the HfNbMn3Al (21-30) surface in No. 186 was studied in DFT (r2SCAN), where its work function equals 3.86 eV.
Within DFT (r2SCAN), GeNbO4 in No. 1 is found to have a density of 4.42 g/cm³, an energy above competing phases of 96 meV/atom and a cohesive energy of 5.88 eV/atom.
Ru3Si in Pnma was studied in DFT (r2SCAN), where its volume equals 13.3 Å³ per atom.
Gd3O4 in No. 139 was studied in DFT (r2SCAN), where its largest atomic moment equals 6.92 μB, its magnetisation equals 0.00 T, its size of the spin polarisation at Fermi level equals 0.00 % and its lead of parallel spins over the best other order equals -15 meV per magnetic atom.
SrCrTiO6 in No. 2 was studied in DFT (r2SCAN), where its energy of formation equals -2.76 eV per atom.
ScZrTaN4 in No. 91 (no spin) was studied in DFT (r2SCAN), where its volume equals 13.0 Å³ per atom.
Within r2SCAN+U, Cs3Fe3Os4O16 in No. 215 is found to have a volume of 20.3 Å³ per atom.
Within r2SCAN+rVV10, AsTeO4Br in P21/m is found to have an energy of formation of -1.05 eV per atom.
Within DFT (r2SCAN), Ti4MoNi3 in P4/mmm is found to have a bulk modulus of 174 GPa.
Zr3NbWMoB2N4 in No. 38 was studied in DFT (r2SCAN), where its density equals 8.90 g/cm³, its energy above competing phases equals 50 meV/atom, its cohesive energy equals 7.04 eV/atom and its states at Fermi level equals 0.29 per eV per atom.
LaNdCo2 in No. 160 was studied in DFT (r2SCAN), where its shear modulus equals 15 GPa and its Young's modulus equals 39 GPa.
Experimentally, CoBr2 (P-3m1) has a band gap of 3.0 eV (film, 1 layer, scanning tunnelling spectroscopy). cobalt(II) bromide in No. 137 was studied in r2SCAN+U, where its computed least direct gap equals 2.86 eV.